WCu9Al2 (P-3m1, trigonal), P = 2.5 GPa by MACE-MPA-0 (machine-learned potential) → atomic volume 12.4 A^3/atom
PtPdAu2 (P2/m, monoclinic) by PBEsol (remark: doubtful: the average over energy may be far from the value at the Fermi level itself, and can even change the other way) → DOS near EF (about ±0.4 eV) 0.647 states/eV per atom
GaVS2Se2 (P-4m2, tetragonal), -3% (001) biaxial strain by PBE+D3(BJ) → unit cell dimension a 3.421 Å, c 11.61 Å, volumetric mass density 4.186 g/cm3, nearest-neighbor distance averaged over all atoms 2.297 Å, shortest Ga–neighbor distance in the first coordination shell 2.390 Å, distance from gallium to the furthest atom in its first coordination sphere 2.390 Å
zinc-blende BSb by LDA → hole effective mass (harmonic mean over directions) 0.210 m₀
alpha-Fe by PBEsol → atomic volume 10.8 A^3/atom; vs expt.: volume = 11.64 Å³/atom (10 K, diffraction)
Pb2SSe, 2D sheet by PBEsol (remark: doubtful) → electron effective mass m* 0.13 m₀
HfZrTi2W8 (P3m1, trigonal) by LDA → theoretical VBM–CBM gap 0.00 eV
LiPtAl2 (Fm-3m, cubic) by LDA → atomic volume 13.5 A^3/atom; vs expt.: volume = 13.44 Å³/atom (diffraction)
51R-SiC (R3m, rhombohedral), +3% (0001) biaxial strain by PBE → theoretical Eg (direct) 3.022 eV; vs expt.: unstrained SiC (3C, F-43m): smallest direct gap = 6.0 eV (298 K)
PdCd (P-6m2), on the lattice of AgCd by revPBE → C13 38.30 GPa, C33 94.93 GPa, C44 17.91 GPa, VRH Poisson's ratio 0.341, polycrystalline longitudinal elastic wave velocity vl 2.937 km s⁻¹, isotropic aggregate VS 1.444 km s⁻¹
Mg2TiSiO6 (R3, rhombohedral), -0.8% (10-10) biaxial strain by r2SCAN → atomic volume 9.3 A^3/atom
EuH2 (Fm-3m, cubic) by PBEsol → ⟨vF⟩ 1.125 10⁵ m/s, maximum local spin moment 6.491 Bohr magnetons, structural energy difference relative to the Pnma form 26.67 meV/atom